Calculated properties

hexagonal rubidium arsenide(0001), 16.3-Å-thick slab by LDA → workfunction 2.20 eV
tetragonal NiCoCaAs2(100) (#119), 6.0-Å-thick slab by PBEsol → workfunction 4.04 eV
L12 Pt3Pd(111), 11.4-Å-thick slab by PBE → workfunction 5.56 eV
trigonal RhAsI (#156), ultrathin sheet, 1-layer by r2SCAN (remark: doubtful) → workfunction 4.78 eV
B20 cobalt monogermanide(001) (#198), 9.3-Å-thick slab by PBE → workfunction 4.48 eV
AlB2-type yttrium diboride(11-20), 9.8-Å-thick slab by r2SCAN → workfunction 3.00 eV
fcc copper(001), 3.6-Å-thick slab by revPBE → workfunction 4.57 eV [experiment: work function 4.6 eV (single crystal, (001) face)]
AlInCu, (110)-oriented slab, thickness t ≈ 9 Å by PBE → workfunction 4.41 eV
Pd3In, (100) film, about 8 Å thick ({110} on the underlying tetragonal axes) by PBE → workfunction 4.46 eV
orthorhombic WGeSi(001) (#63), 9.3-Å-thick slab by r2SCAN → workfunction 4.43 eV
CrB-type strontium monosilicide(001) (#63), 8.1-Å-thick slab by PBE → workfunction 2.95 eV
hexagonal vanadium diboride(11-20), 9.0-Å-thick slab by PBE → workfunction 5.19 eV [experiment: VB2 (P6/mmm): work function 3.95 eV (thermionic constant term, thermionic emission)]
monoclinic Ir2Co(001) (#15), 6.5-Å-thick slab by r2SCAN (remark: doubtful) → workfunction 5.23 eV
C11b AlCr2(100) (#139), 7.3-Å-thick slab by LDA (remark: doubtful) → workfunction 3.76 eV
orthorhombic platinum monogermanide(010), 5.6-Å-thick slab by WC → workfunction 4.67 eV
orthorhombic tungsten ditelluride (#31), ultrathin sheet, 2 monolayers by rev-vdW-DF2 → workfunction 4.65 eV [experiment: WTe2 (Pmn21): work function 4.9 eV ((001) face, laser ARPES)]